Calculated properties

When HfPtS4 (P2/m) is calculated with PBE+rVV10L, the reciprocal of the direction-averaged inverse hole effective mass is 0.576 mₑ. When HfTeO<sub>4</sub> (Cmmm) is calculated with PBE (remark: doubtful), the effective mass of electrons is 0.45 mₑ. When half-Heusler LiInSn (F-43m) is calculated with SCAN (remark: doubtful), the density of states within about 0.2 eV of the Fermi energy is 0.057 states/eV per atom. We ran vdW-DF-cx on In2GaN3 (Cm) (+2.4% uniaxial strain along [001]) and found that its calculated band gap E<sub>g</sub> is 0.00 eV. When YTaO<sub>4</sub> (yttrium tantalate) (P-4m2) is calculated with RPBE, the reciprocal of the direction-averaged inverse hole effective mass is 1.488 mₑ. When a sheet of HfSTe (+1% biaxial strain in its plane) is calculated with PET-MAD-S 1.6 (machine-learned potential), the strain-induced change in total energy is 2.102 meV/atom and the avg. in-plane σ<sub>2D</sub> (tension > 0) is 0.776 N/m. When Ti3VO8 (Cmmm) (+1.2% biaxial strain in the (001) plane) is calculated with MACE-MPA-0 (machine-learned potential), the atomic volume is 10.8 Å³/atom. We ran r2SCAN on Y<sub>2</sub>ScInN<sub>4</sub> (Cm) (biaxially strained by -2% in the (001) plane) and found that its low-frequency dielectric constant is 45.5. When MgCdSn<sub>2</sub>O<sub>6</sub> (R3) (biaxially strained by +1.5% in the (10-10) plane) is calculated with PBEsol, the calculated band gap E<sub>g</sub> is 1.63 eV. We ran PET-MAD-S 1.6 (machine-learned potential) on PbSi3C2Ge2 (Cmm2) and found that its bulk modulus is 93 GPa. We ran PBE on TiCoCuAl (P4mm) and found that its atomic volume is 13.2 Å³/atom. When TaVSe5 (P2/m) is calculated with PBEsol, the crystal density is 6.338 g/cm^3, the nearest-neighbor distance averaged over all atoms is 2.427 Å, the lattice constant a is 4.901 Å, the unit-cell parameter b is 4.318 Å, the unit-cell parameter c is 15.52 Å and the conventional-cell β is 90.59 °. When TaNbMo<sub>2</sub>S<sub>8</sub> (Imm2) (biaxially strained by +1% in the (010) plane) is calculated with GFN1-xTB (tight binding), the density of states within about 0.4 eV of the Fermi energy is 0.427 states/eV per atom, the strain-induced change in total energy is 2.006 meV/atom and the ⟨σ<sub>∥</sub>⟩ (tension positive) is 1.767 GPa. When InTe (indium monotelluride) (P6<sub>3</sub>/mmc) (biaxially strained by -3.6% in the (0001) plane) is calculated with PBE+D3(BJ) (remark: without LO-TO splitting), the top zone-centre optical mode is 213 cm-1. We ran GW (G0W0@PBE) on ordered Zr<sub>0.5</sub>Ti<sub>0.5</sub>O<sub>2</sub> (I-4m2) (biaxially strained by +1.6% in the (001) plane) and found that its calculated band gap E<sub>g</sub> is 3.57 eV. As measured, unstrained Zr0.5Ti0.5O2 (alloy, Pbcn) has a band gap of 3.65 eV (diffuse reflectance at room temperature). When low cristobalite (silica) (+1.5% (001) biaxial strain, out-of-plane dimension fixed) is calculated with LDA, the calculated band gap E<sub>g</sub> is 5.30 eV. When unstrained SiO2 (quartz, P3121) is measured, the band gap is 9.0 eV (approximate). We ran PBE on zinc-blende AlP (F-43m) and found that its low-frequency dielectric constant is 10.4. Measurements on it find a static permittivity of 9.8 (zincblende). We ran PBEsol on LaB<sub>2</sub>O<sub>4</sub>Cl (P-1) (at 12 gigapascals) and found that its atomic volume is 11.7 Å³/atom. As measured, LaB2O4Cl (P-1) at ambient pressure has a volume of 13.53 Å³/atom (diffraction). We ran PBEsol on Fe3Si (Fm-3m) and found that its crystal density is 7.681 g/cm^3, its nearest-neighbor distance averaged over all atoms is 2.395 Å, its lattice constant a is 5.531 Å and its average distance from the Si site to its 8 nearest neighbors is 2.395 Å. Experimentally, it has a density of 7.191 g/cm³ (single crystal, 293 K) and a = 5.65 Å (D0_3, powder XRD). We ran PBEsol on CsGaTe<sub>2</sub> (C2/c) (biaxially strained by -3% in the (010) plane) and found that its calculated minimum direct energy gap is 1.511 eV. We ran PBE+D3(BJ) on SnTeO4 (Cmmm) (at 10 GPa) and found that its atomic volume is 13.1 Å³/atom. We ran PBEsol on Mo3Pd (Pm-3m) and found that its calculated band gap E<sub>g</sub> is 0.00 eV. We ran rev-vdW-DF2 on Mn<sub>2</sub>Ge<sub>2</sub>Se<sub>3</sub>Te (Pm) and found that its calculated band gap E<sub>g</sub> is 0.00 eV. We ran SevenNet-l3i5 (machine-learned potential) on MnNiP (P-62m) (biaxially strained by +3% in the (0001) plane) and found that its atomic volume is 11.6 Å³/atom. When InGaTiAs3 (P3m1) is calculated with SevenNet-0 (machine-learned potential), the bulk modulus is 46 GPa. We ran revPBE on CaTa<sub>2</sub>Pb<sub>2</sub> (P4/nmm) and found that its density of states within about 0.2 eV of the Fermi energy is 1.369 states/eV per atom. When Nb<sub>2</sub>MnFe (P4/mmm) (lattice fixed to that of V<sub>2</sub>MnFe) is calculated with LDA, the density of states within about 0.2 eV of the Fermi energy is 0.874 states/eV per atom, the Fermi velocity averaged over the Fermi surface is 3.120 10⁵ m/s and the maximum site-projected spin moment is 0.000 μB. We ran PBE on CoPtSi2 (P21) and found that its crystal density is 10.03 g/cm^3, its nearest-neighbor distance averaged over all atoms is 2.365 Å, its lattice constant a is 4.583 Å, its unit-cell parameter b is 4.676 Å, its unit-cell parameter c is 4.795 Å and its conventional-cell β is 91.47 °. When K<sub>2</sub>NiO<sub>2</sub> (I4/mmm) (biaxially strained by -3.6% in the (001) plane) is calculated with TASK, the maximum site-projected spin moment is 1.432 μB. We ran PBE on HfSiO<sub>4</sub> (hafnium silicate) (P-3m1) and found that its effective mass of electrons is 0.79 mₑ. When BaTaO3 (Pm-3m) is calculated with MACE-MPA-0 (machine-learned potential), the lowest ω<sub>opt</sub>(Γ) (< 0 if imaginary) is 107.7 cm-1. We ran PBE+D3(BJ) on AuAlTeSe (Pmm2) (at 2 GPa) and found that its lattice constant a is 4.030 Å, its unit-cell parameter b is 4.069 Å, its unit-cell parameter c is 5.500 Å, its crystal density is 7.928 g/cm^3, its nearest-neighbor distance averaged over all atoms is 2.640 Å and its smallest first-neighbour distance of tellurium is 2.726 Å.